LiZrRhPb (F-43m) was studied in BEEF-vdW, where its average volume per atom equals 18 Å³ per atom.
When unstrained MgGeO3 (Pbca) is measured, the optical gap is 5.68 eV (polycrystal, 295 K, diffuse reflectance). MgGeO₃ ilmenite (under biaxial strain of -3% in the (101̄0) plane) was studied in ωB97X, where its calculated energy band gap equals 11.5 eV.
Within PBEsol, LaCu2BiO2Se2 (P4mm) (+1.5% biaxial strain in the (100) plane) (remark: doubtful: the gap is so narrow that the bands may be crossed or inverted) is found to have a calculated energy band gap of 0.1 eV.
Within HSE06, K₂BaSnI₆ (R3, rhombohedral) is found to have an average volume per atom of 50 Å³ per atom.
PtSeBr₂ (P2₁/m, monoclinic) was studied in rev-vdW-DF2, where its bulk modulus equals 23 GPa.
Within HSE06, K₂SrCdBiSb (I2₁2₁2₁, orthorhombic) is found to have a calculated energy band gap of 0.8 eV.
Within r2SCAN0+SOC, In₄AlGaP₂Sb₄ (P1, triclinic) is found to have a calculated energy band gap of 1.6 eV.
PdCuIn₂ (P4/mmm, tetragonal) was studied in LDA, where its average volume per atom equals 16 Å³ per atom.
Within r2SCAN+D3(BJ), MoVSe₄ (P6̄m2, hexagonal) (remark: doubtful: the gap is so narrow that the bands may be crossed or inverted) is found to have a calculated energy band gap of 0.1 eV.
Within PBEsol, TlSnI₃ (R3̄, rhombohedral) (remark: without LO-TO splitting) is found to have a maximum zone-center phonon frequency (no LO-TO splitting) of 116 cm-1.
TaMo₂N (C2/m, monoclinic) was studied in vdW-DF3-opt1, where its ΔE_f equals -0.5 eV atom⁻¹.
CsCoS₂ (Immm, orthorhombic) was studied in PBEsol, where its ΔE_f equals -0.8 eV atom⁻¹.
Within r2SCAN, Ba2Hg (I4/mmm) (remark: without LO-TO splitting) is found to have a maximum zone-center phonon frequency (no LO-TO splitting) of 84 cm-1.
Within HSE06, V₅Pd (Cmmm, orthorhombic) (under uniaxial strain of -1.5% in the [001] direction) is found to have a density of states within about 0.2 eV of the Fermi energy of 0.589 states/eV per atom.
BeAg₂HfTe₃Se (P1, triclinic) was studied in PBE0, where its average volume per atom equals 29 Å³ per atom.
Within r2SCAN+rVV10, W₃Co (Pm3̄n, cubic) is found to have a density of states within about 0.4 eV of the Fermi energy of 0.753 states/eV per atom, a degree of spin polarisation around E_F of -20.63 % and a largest on-site spin moment of 1.664 μB.